Computed values

Compound & Symmetry & System & Functional & Remark & Mean atomic volume [Å³/atom] & experimental value \\
\hline
monoclinic SnHfS$_2$Se$_2$ & Pm, #6 & +2% [001] uniaxial strain & PBE+D3(BJ) & - & 24.2 & - \\
tetragonal In$_2$PSb & P$\bar{4}$m2, #115 & P$\bar{4}$m2 chemical order, 33% hetero-pairs & DFT-PBE & - & 31.1 & - \\
monoclinic Mo$_3$WS$_3$Te$_5$ & Pm, #6 & at p = 3 GPa & vdW-DF & - & 23.7 & - \\
face-centered cubic Ag & - & - & DFT (LDA) & - & 16.1 & volume = 17.06 Å³/atom (diffraction) \\
hexagonal Ba$_2$H$_3$NO$_6$ & P$\bar{6}$2m, #189 & - & DFT-PBEsol & - & 12.9 & volume = 13.09 Å³/atom (150 K, diffraction) \\
cubic SnK$_4$Te$_4$ & P$\bar{4}$3m, #215 & - & DFT-PBE & - & 42.8 & - \\
L12 Cu$_3$Au & Pm$\bar{3}$m, #221 & - & DFT (r2SCAN) & - & 13.2 & volume = 13.08 Å³/atom (diffraction) \\
zinc blende CuI & - & - & DFT-PBE & - & 28.1 & volume = 29.08 Å³/atom (diffraction) \\
Al3B3N5As & Amm2 & - & DFT (LDA) & - & 12.0 & - \\
cubic Co$_4$CdCaO$_8$ & F$\bar{4}$3m, #216 & (001) plane strained biaxially by +1% & DFT-PBE & - & 10.9 & - \\
trigonal Sn$_2$Si$_5$Ge & P3m1, #156 & -0.5% [11$\bar{2}$0] uniaxial strain & DFT (r2SCAN) & - & 23.8 & - \\
trigonal In$_5$GaN$_6$ & P3m1, #156 & - & DFT-PBEsol & - & 14.8 & - \\
rhombohedral Al$_4$P$_3$Sb & R3m, #160 & -1% [0001] uniaxial strain & GFN1-xTB (tight binding) & - & 22.1 & - \\
InAuSb2 & P3m1 & - & DFT-PBE & - & 32.8 & - \\
tetragonal Ru$_2$WTi & P4/mmm, #123 & - & PET-OMAD-S (machine-learned potential) & - & 14.3 & - \\
ThCr2Si2-type Rh$_2$BaAs$_2$ & - & -1% [100] uniaxial strain & PET-MAD-S 1.6 (machine-learned potential) & - & 21.4 & - \\
trigonal In$_4$TeSe$_2$S & P3m1, #156 & - & PBEsol+D3(BJ) & - & 27.9 & - \\
hexagonal AgK$_5$S$_3$ & P$\bar{6}$2m, #189 & - & DFT (r2SCAN) & - & 32.7 & - \\
monoclinic GeSi$_5$N$_8$ & Pm, #6 & (001) plane strained biaxially by -2% & GFN1-xTB (tight binding) & - & 11.3 & - \\
orthorhombic HFeS$_2$ & Cmcm, #63 & - & DFT-PBEsol & doubtful & 13.3 & - \\
zinc blende ZnO & - & - & DFT-PBEsol & - & 11.8 & ZnO (P63mc): volume = 11.90 Å³/atom (293 K, diffraction) \\
monoclinic Mn$_2$NaKF$_6$ & P2$_1$/m, #11 & - & PBE+U & - & 14.4 & - \\
orthorhombic SbTaO$_4$ & Cmmm, #65 & - & DFT-PBE & - & 13.9 & SbTaO4 (Pnna): volume = 13.37 Å³/atom (diffraction) \\
cubic ZnS & - & (111) plane strained biaxially by -1% & MS2 & - & 19.3 & unstrained ZnS (F-43m): volume = 20.51 Å³/atom (diffraction) \\
stannite SnZnAg$_2$S$_4$ & - & (110) plane strained biaxially by +0.75% & optB88-vdW & - & 24.1 & - \\
rhombohedral Zr$_3$HfS$_8$ & R$\bar{3}$m, #166 & - & CHGNet 0.3.0 (machine-learned potential) & - & 20.4 & - \\
fluorite-type CoSi$_2$ & - & (001) plane strained biaxially by -1% & PET-OMat-S (machine-learned potential) & - & 12.7 & unstrained CoSi2 (Fm-3m): volume = 12.87 Å³/atom (diffraction) \\
cubic Cd$_2$RhMn & Fm$\bar{3}$m, #225 & - & SevenNet-0 (machine-learned potential) & - & 17.3 & - \\
monoclinic CuCoZr$_2$ & Pm, #6 & -0.75% [001] uniaxial strain & SevenNet-l3i5 (machine-learned potential) & - & 17.1 & - \\
spinel CoNi2S4 & Fd-3m & -1.2% biaxial strain in the (001) plane & DFT (r2SCAN) & - & 14.3 & - \\
rhombohedral Sn$_5$S$_3$Se$_2$ & R$\bar{3}$m, #166 & - & MACE-MPA-0 (machine-learned potential) & - & 26.1 & - \\
rhombohedral Cs2LiScCl6 & R-3m & +2.4% (10-10) biaxial strain & PET-MAD-S 1.6 (machine-learned potential) & - & 28.6 & unstrained Cs2LiScCl6 (R-3m): volume = 27.66 Å³/atom (diffraction) \\